Computed values

Ag4Pd5 (I4/mmm) | DFT-HSE06 | calculated electronic band gap: 0.00 eV
B2GaO3S3Sr (P1) | DFT-HSE06 | ΔE_f: -1.53 eV/atom
dizirconium silicide (P63/mmc) | DFT-r2SCAN | ΔE_f: -0.64 eV/atom [lab value: Zr2Si (I4/mcm): formation enthalpy -210 kJ/mol (298 K)]
IrRu (C2/m) | TM | volume per atom: 13.8 Å³/atom
Ga7N2P3Sb2 (R3m) | DFT-PBEsol | frequency of the lowest Γ-point optical mode (negative values denote imaginary frequencies): 30.36 cm^-1
B20 AlPt (P213) | DFT-r2SCAN | frequency of the lowest Γ-point optical mode (negative values denote imaginary frequencies): 98.23 cm^-1
Ag2In2SSeTe2 (C2) | SevenNet-0 (machine-learned potential) | bulk modulus B: 38 GPa
Au2Mn (C2/m) | DFT-r2SCAN | calculated electronic band gap: 0.00 eV
tetragonal YNbO4 (I41/a), +1.5% uniaxial strain along [001] | MACE-MPA-0 (machine-learned potential) | volume per atom: 13.1 Å³/atom [lab value: unstrained YNbO4 (C2/c): volume 12.22 Å³/atom (diffraction)]
TaRhCu2 (I-4m2) | DFT-HSE06 (remark: doubtful: it includes the strain energy of another functional's geometry) | ΔE_f: -0.22 eV/atom
Cl3Si (R-3), under 2 GPa pressure | PET-OMAD-S+D3(BJ) (machine-learned potential) | frequency of the lowest Γ-point optical mode (negative values denote imaginary frequencies): 49.80 cm^-1
Ag3KSe4Zr (P-43m), uniaxial [110] strain of +0.8% | PET-OMat-S (machine-learned potential) (remark: without LO-TO splitting) | maximum zone-center phonon frequency (no LO-TO splitting): 273 cm^-1
ordered Ag2Sn0.25Ge0.75 (P1) | SevenNet-l3i5 (machine-learned potential) | Hill-averaged shear modulus G_H: 6.54 GPa | Young's modulus E in the Hill approximation: 19.08 GPa | largest normal-mode wavenumber at the simulation cell's Brillouin-zone center: 128.2 cm^-1 | ΔH_mix relative to Ag2Sn (C2/m) and Ag2Ge (C2/m): 0.450 meV per atom | polycrystalline Poisson's ratio ν (Hill average): 0.460 | v_L (polycrystal): 3.154 km s⁻¹
GaAlIn2PAs3 (Pmm2) | AM05 | calculated electronic band gap: 0.47 eV
AuCu4Hf (F-43m), under 2 GPa pressure | DFT-r2SCAN | frequency of the lowest Γ-point optical mode (negative values denote imaginary frequencies): 105.6 cm^-1
MgCd3S2Se2 (R3m) | DFT-HSE06 | volume per atom: 21.0 Å³/atom